r2SCAN meta-GGA run on TaMo intermetallic (Cmmm, No. 65), (100) surface plane, 6.4 Å thin film finished: E_vac − E_F = 3.88 eV
r2SCAN meta-GGA run on As1 Li1 Se2 (C2/m, No. 12) (remark: doubtful: it includes the strain energy of another functional's geometry) finished: ΔE_f = -0.61 eV atom⁻¹
GGA-PBEsol run on NaNbO3 (R3c), (11-20) surface, 5.5 Å film finished: surface energy σ = 0.76 J/m^2
PBEsol+D3(BJ) run on NaCl-type cadmium(II) selenide(001), 17.2 Å thin film finished: E_vac − E_F = 5.17 eV
r2SCAN meta-GGA run on aluminium nitride (AlN) finished: unit-cell parameter a = 3.107 Å, unit-cell edge length c = 4.979 Å, ρ = 3.271 g/cm^3, avg. NN distance r_NN = 1.888 Å, average nearest-neighbor distance around Al (CN = 4) = 1.891 Å [experiment: a = 3.111, c = 4.979 Å (wurtzite), density 3230 kg/m³ (wurtzite, 300 K)]
GGA-PBEsol run on tetragonal lithium indate(100), 10.8 Å thin film finished: electron affinity χ = 3.65 eV
r2SCAN+SOC run on ordered Ni2Ge0.5Si0.5(100) (Pmn21, No. 31), 5.6 Å thin film finished: E_vac − E_F = 4.88 eV
DFT-LDA run on Al1 B1 N2 (P-4m2, No. 115) finished: atomic volume = 7.9 Å³ per atom
GGA-PBE run on dilithium selenide (Li2Se) (Immm, No. 71), Zn_Li, 12.5% Zn doping, +0.5% biaxial strain in the (110) plane (remark: doubtful: the moment doesn't fit the electron count, so bands are partly filled on this k-mesh) finished: theoretical maximum gap around the Fermi energy = 1.784 eV, theoretical gap between the highest occupied and lowest unoccupied levels = 0.000 eV
RPBE run on Ag (Fm-3m), (111) surface, 9.6 Å film finished: E_vac − E_F = 4.24 eV [experiment: work function 4.6 eV (fcc, (111) face, 300 K, UPS secondary electron cutoff)]
DFT-LDA run on Cl2 I1 Li3(100) (I4/mmm, No. 139), 7.8 Å thin film finished: valence band maximum below the vacuum level = 5.26 eV
RPBE run on ordered Sc0.5In0.5N, film with its surfaces parallel to the (11-20) planes, thickness of about 7 Å, with substitution of the outermost Sc by Ga finished: theoretical minimum direct band gap = 1.460 eV
GGA-PBEsol run on MgAgAs-type TiPtGe finished: atomic volume = 17.3 Å³ per atom
HSEsol run on Ca2BiNbO6 (calcium bismuth niobium oxide) (Amm2, No. 38), W_Nb, 1 out of 4 finished: theoretical maximum gap around the Fermi energy = 2.034 eV, theoretical gap between the highest occupied and lowest unoccupied levels = 1.910 eV, net spin magnetization integrated over the cell = 1 Bohr magnetons, largest single-site spin moment (m_max) = 0.692 Bohr magnetons
PBE+D3(BJ) run on Hf2 S4 Se4 Sn1 Ti1 (Cm, No. 8) finished: density of electronic states g(E) within roughly 0.4 eV on either side of the Fermi level = 0.169 states/eV per atom, energy relative to the composition-weighted average of HfSnS2Se2 and HfTiS2Se2 in their Pm forms = 16.67 meV per atom
PBE+D3(BJ) run on ZrSn3S8 (zirconium tin sulfide) (P2/m, No. 10), 2D form, thickness of 2 layers finished: theoretical minimum direct band gap = 1.152 eV